Task: estimate the LAK result for ZrRuPdSi2 (space group I-4m2).
Answer: calculated energy gap 0.00 eV

Task: estimate the r2SCAN+D3(BJ) result for Ca2Rh3Cd (space group R-3m) (on the lattice of Ca2Rh3Zn).
Answer: calculated energy gap 0.00 eV

Task: estimate the HSE06 hybrid DFT result for Mg$_{2}$Cd$_{2}$STe$_{3}$ (space group Cm, no. 8) (pressure: 1.5 GPa).
Answer: calculated energy gap 2.15 eV

Q: What does MS1 give for ZnCdP$_{4}$ (space group Pc, no. 7)?
A: The calculated energy gap is 1.89 eV.

Task: estimate the r2SCAN meta-GGA result for AuFeI4 (space group I-4) (on the lattice of AgFeI4).
Answer: calculated energy gap 0.38 eV

Task: estimate the HISS result for ScNbMoGa (space group P4mm, no. 99) (-0.5% isotropic strain within the (110) plane).
Answer: calculated energy gap 0.00 eV

Q: What does SCAN0 give for ScTlSnBr$_{6}$ (space group P312, no. 149) (-0.75% strain applied along the [1-100] axis)?
A: The calculated energy gap is 4.45 eV.

Task: estimate the DFT (PBEsol) result for Hf$_{3}$ZnCd$_{2}$Ga$_{6}$ (space group C2/m, no. 12).
Answer: calculated energy gap 0.00 eV

Q: What does AM05 give for La$_{2}$MnZnN (space group P4/mmm, no. 123)?
A: The calculated energy gap is 0.00 eV.

Q: What does HSE06 hybrid DFT give for L12 Pd3Sn (space group Pm-3m) (+1.5% biaxial strain in the (111) plane, other dimensions held)?
A: The calculated energy gap is 0.00 eV.

Q: What does HSE06 hybrid DFT give for CdZn$_{5}$O$_{6}$ (space group P31m, no. 157) (keeping the MgZn$_{5}$O$_{6}$ lattice)?
A: The calculated energy gap is 2.20 eV.

Task: estimate the HSE06 hybrid DFT result for PbInFeF$_{6}$ (space group P3m1, no. 156).
Answer: calculated energy gap 2.16 eV

Q: What does HSE06 hybrid DFT give for MgHgTe$_{2}$ (space group Pmn2$_{1}$, no. 31)?
A: The calculated energy gap is 1.07 eV.

Task: estimate the HISS+SOC result for AgCuGa$_{2}$ (space group I-4m2, no. 119).
Answer: calculated energy gap 0.00 eV

Q: What does HSE06 hybrid DFT give for HfTi$_{2}$PtS$_{8}$ (space group C2/m, no. 12)?
A: The calculated energy gap is 1.07 eV.

Q: What does HSE06 hybrid DFT give for CdWN$_{2}$ (space group P6$_{3}$/mmc, no. 194) (keeping the ZnWN$_{2}$ lattice)?
A: The calculated energy gap is 1.05 eV.

Task: estimate the HSEsol result for WPd2 (space group Immm) (+1% biaxial strain in the (001) plane).
Answer: calculated energy gap 0.00 eV

Task: estimate the HSE06 hybrid DFT result for RhCo5 (space group P4/mmm) (on the lattice of RhCu5).
Answer: calculated energy gap 0.00 eV

Q: What does DFT (PBEsol) give for WMo$_{3}$N$_{4}$ (space group Cmm2, no. 35)?
A: The calculated energy gap is 0.00 eV.

Experiment gives unstrained HfS3 (ZrSe3 type, P21/m) an optical gap of 1.95 eV (diffuse reflectance spectroscopy).
Q: What does HSE06+D3 give for hafnium trisulfide (space group P2$_{1}$/m, no. 11) ([100], [010] shear strain component = +3.6%)?
A: The calculated energy gap is 1.79 eV.

Task: estimate the HSE06 hybrid DFT result for In$_{3}$Au$_{4}$Zn (space group P4/mmm, no. 123) (keeping the Mg$_{3}$Au$_{4}$Zn lattice).
Answer: calculated energy gap 0.00 eV

Task: estimate the MS-PBEl result for YAgSi (space group P6$_{3}$mc, no. 186) (keeping the YAgGe lattice).
Answer: calculated energy gap 0.00 eV

In experiments on Ga3P2Sb (alloy, F-43m), the band gap is 1.65 eV (film).
Task: estimate the HSE06 hybrid DFT result for Ga$_{3}$P$_{2}$Sb (space group Cm, no. 8).
Answer: calculated energy gap 0.63 eV

Experiment gives unstrained InGaZnO4 (phase not stated) a band gap of 3.4 eV.
Q: What does r2SCAN0 give for IGZO (space group R3m, no. 160) ([0001], [11-20] shear strain component = +4.5%)?
A: The calculated energy gap is 3.99 eV.